Q: What does strained cells' stresses (r²SCAN) give for AgAuSiSe3 (Cc) (temperature: 600, bands: hse06, carriers: electrons, doping: 19)?
A: The P-wave modulus M as provided to AMSET is 41 GPa.

Q: What does HSE06 give for GaAlO3 (R-3)?
A: The calculated minimum vertical gap between the valence and conduction bands is 6.22 eV, the ρ is 5.32 g/cm³ and the energy above the convex hull of competing phases is 19 meV/atom.
When GaAlO3 (alloy, R-3c) is measured, the band gap is 6.45 eV (film, XPS energy-loss onset).

Q: What does r2SCAN give for Pb3Ga4Al6HfO20 (C2/m)?
A: The compression modulus is 116 GPa.

Task: estimate the r²SCAN+rVV10 result for the (001) face of Al6Sb4Te3 (Imm2) (remark: may be polar).
Answer: γ_surf 0.42 J/m^2

Q: What does Boltzmann equation in r²SCAN+rVV10, with P's mass set to 14 give for ordered InAs0.5P0.5 (P-4m2) (temperature: 300, mass of: P, mass: 14.0)?
A: The off-diagonal share of the phonon thermal conductivity at 300 K from r2SCAN Boltzmann transport with one atomic species assigned a different mass is 0.00 %, the relative weight of four-phonon processes in the scattering of heat-conducting phonons at 300 K after changing the mass of one atomic species (r2SCAN Boltzmann transport) is 25.0 %, the mean free path above which phonons carry half of the heat at 300 K (Boltzmann transport equation, r²SCAN, altered mass for one element) is 681.8 nm, the lattice thermal conductivity along the a axis at 300 K from the Boltzmann transport equation in r2SCAN with the atomic mass of one element changed is 33.09 W m-1 K-1, the κ_L along b at 300 K (r2SCAN, phonon BTE, modified mass for one element) is 33.09 W m-1 K-1 and the κ_L along c at 300 K (r2SCAN BTE, mass of one atomic species changed) is 30.24 W m-1 K-1.

Task: estimate the r2SCAN result for rutile niobium dioxide (P42/mnm).
Answer: compression modulus 254 GPa
Measurements on NbO2 (tetragonal, I41/a) find a bulk modulus of 234.55 GPa (298 K, isothermal, Hill average from single-crystal constants, ultrasonic pulse).

Q: What does r2SCAN give for the (01-12) surface of Ga3GeAs3 (R3)?
A: The γ_surf is 0.82 J/m^2.

Task: estimate the r2SCAN result for Ca3NiH (Cmcm).
Answer: ρ 2.66 g/cm³, E_coh 2.79 eV per atom and total density of states (TDOS) at E_F 0.414 per eV per atom

Q: What does r2SCAN give for Na7Cr4O8 (P-3m1)?
A: The net magnetic moment μ is 0.00 μ_B/atom.

Q: What does r2SCAN give for cubic zinc nitride?
A: The shear modulus G is 66 GPa and the modulus of elasticity is 172 GPa.

Q: What does r2SCAN give for the (110) face of La3Pd3Se4 (I-43d)?
A: The γ_surf is 0.59 J/m^2.

Q: What does r²SCAN, averaged at 300 K, over all directions give for Sr2MgH4F2 (I4/mmm)?
A: The average hole effective mass is 0.95 m_0.